Hf$_{6}$NbBi$_{2}$ intermetallic (P-62m) by DFT-r2SCAN → (ρλ)_max (worst transport axis) 30.1 ×10⁻¹⁶ Ω m²
KAc(NH2)4 (C2/c) by DFT-r2SCAN → shortest N–H distance 1.02 Å, shortest Ac–N distance 2.58 Å, shortest K–N distance 2.88 Å
MgTiCu$_{4}$Zn$_{2}$ intermetallic (P4/mmm) by DFT-r2SCAN → g(E$_{F}$) 0.42 per eV per atom
ZrTiNb$_{3}$ intermetallic (Cmcm) by DFT-r2SCAN → average atomic basin volume of zirconium from Bader analysis 16.9 Å^3, average atomic basin volume of titanium from Bader analysis 12.6 Å^3, average atomic basin volume of niobium from Bader analysis 21.3 Å^3
Bi$_{3}$In$_{5}$O$_{12}$ (bismuth indium oxide) (Ia-3d) by DFT-r2SCAN → band-gap shift per unit pressure 10.2 meV/GPa, computed V(dE_g/dV) -1.35 eV, computed hydrostatic deformation potential of the lowest direct gap (dE/d ln V) -1.21 eV, inverse volume compressibility 133 GPa
Sr$_{2}$Ag$_{4}$ZnIn$_{3}$ intermetallic (P-4m2) by DFT-r2SCAN → 5p orbital population per In atom (occupied states) 2.8, barycentre of the filled part of the In 5p band referenced to the Fermi energy -2.09 eV
protoenstatite (magnesium metasilicate) by r2SCAN shifted to the HSE06 gap → refractive index in the long-wavelength limit 1.61, ε$_{inf}$ 2.59, n at 589 nm 1.62, zero-frequency electronic birefringence Δn(0) 0.011, birefringence at 589 nm 0.011, V$_{d}$ 80; vs measured: size of the birefringence = 0.01 (protoenstatite, at 589 nm); MgSiO3 (Pbca): electronic permittivity = 2.69 (along b, 60 K, polarised infrared reflectance); MgSiO3 (clinoenstatite, P21/c): refractive index = 1.654 (at 589 nm)
Sr4MnRuO8 (P4/mmm) by r2SCAN+U → shear modulus 77.1 GPa, Young's modulus 195 GPa, Poisson's ratio (μ) 0.26, ρ 5.63 g cm⁻³, inverse volume compressibility 137 GPa, elastic anisotropy index Aᵁ 0.08
Zr5CoZn4 (P4/mmm) by DFT-r2SCAN → (ρλ)_max (worst transport axis) 46.8 ×10⁻¹⁶ Ω m², current spin polarization 12 %
FeSi-type osmium monosilicide (P2$_{1}$3) by r2SCAN shifted to the HSE06 gap + spin-orbit coupling → refractive index in the long-wavelength limit 4.44, ε$_{inf}$ 19.7, n at 589 nm 4.59, photon energy at which the direct absorption coefficient reaches 1 μm⁻¹ 0.97 eV, computed absorption threshold measured from the band-gap energy 0.16 eV, photon energy at which the direct absorption coefficient reaches 10 μm⁻¹ 1.30 eV
Zr$_{6}$RhIn intermetallic (R-3) by DFT-r2SCAN → 5p orbital population per In atom (occupied states) 2.5, barycentre of the filled part of the In 5p band referenced to the Fermi energy -2.29 eV
Ag$_{2}$BiAuCl$_{6}$ (silver bismuth gold chloride) (P1) by r2SCAN+rVV10 → average atomic basin volume of silver from Bader analysis 20.2 Å^3, average atomic basin volume of bismuth from Bader analysis 20.3 Å^3, average atomic basin volume of gold from Bader analysis 26.2 Å^3, average atomic basin volume of chlorine from Bader analysis 29.5 Å^3